Simulation summary

4H-ZnS by PBEsol -> volume 19 Å³ per atom [experimental value: volume 19.81 Å³/atom (4-layer polytype, diffraction)]
LaY2In3Se6 (space group C2/c, monoclinic) by PET-OMat-S (machine-learned potential) -> volume 30 Å³ per atom
Ag2HfSeO6 (space group Fm-3m, cubic) by PBEsol (remark: doubtful: two programs disagree under PBEsol) -> theoretical bandgap energy 1.3 eV
SnAg2SbBi2 (space group Cm, monoclinic) by PBEsol -> density of states N(E) averaged over approximately EF ± 0.2 eV 0.368 states/eV per atom
Mn6FeGaN2 (space group Fm-3m, cubic) by PBEsol -> formation energy from the elements -0.3 eV/atom
Cr2FePt9 (space group P4/mmm, tetragonal) by BEEF-vdW -> volume 15 Å³ per atom
IrCoGe2Si2 (space group R-3m, rhombohedral) by PBEsol -> formation energy from the elements -0.3 eV/atom
Ca2LaPt2PdPb3 (space group Amm2) by PET-OMat-S (machine-learned potential) -> lowest q = 0 optical phonon frequency ν_opt (minus sign if imaginary) 58.85 1/cm
MgZnSiO4 (space group Cm, monoclinic) by WC -> theoretical smallest valence-to-conduction band gap at the same k-point 2.657 eV
BiSO (space group I4/mmm, tetragonal) by rSCAN (remark: doubtful: it includes the strain energy of another functional's geometry) -> formation energy from the elements -0.9 eV/atom
Y4TiN5 (space group I4/m, tetragonal) by PET-MAD-S 1.6 (machine-learned potential) -> lowest q = 0 optical phonon frequency ν_opt (minus sign if imaginary) -241.0 1/cm
Pb2Hg2SSe3 (space group P3m1, trigonal) by PET-MAD-S 1.6 (machine-learned potential) -> lowest q = 0 optical phonon frequency ν_opt (minus sign if imaginary) -28.21 1/cm